{"compound": "MnNiSi", "space_group": "P4/nmm, tetragonal", "expt.": "MnNiSi (Pnma): net moment = 0.873 μB/atom", "method": "r2SCAN+rVV10", "maximum on-site magnetic moment [Bohr magnetons]": 3.03, "μ_0M_s [T]": 0.97, "absolute DOS spin polarization at EF [%]": 43, "energy by which FM order is favored over the best competing order [meV per magnetic atom]": 115}
{"compound": "KV8O20", "space_group": "Pmm2, orthorhombic", "method": "r2SCAN+U", "remark": "the magnetic order is undecided", "maximum on-site magnetic moment [Bohr magnetons]": 0.22, "μ_0M_s [T]": 0.03, "absolute DOS spin polarization at EF [%]": 89, "energy by which FM order is favored over the best competing order [meV per magnetic atom]": 0.0}
{"compound": "Ca3La3Sb4", "space_group": "Pmc21", "method": "r²SCAN", "remark": "the magnetic order is undecided", "maximum on-site magnetic moment [Bohr magnetons]": 0.16, "μ_0M_s [T]": 0.03, "absolute DOS spin polarization at EF [%]": 47, "energy by which FM order is favored over the best competing order [meV per magnetic atom]": 3}
{"compound": "Fe2CoH", "space_group": "Immm, orthorhombic", "method": "r²SCAN", "maximum on-site magnetic moment [Bohr magnetons]": 2.75, "μ_0M_s [T]": 2.24, "absolute DOS spin polarization at EF [%]": 61, "energy by which FM order is favored over the best competing order [meV per magnetic atom]": 167}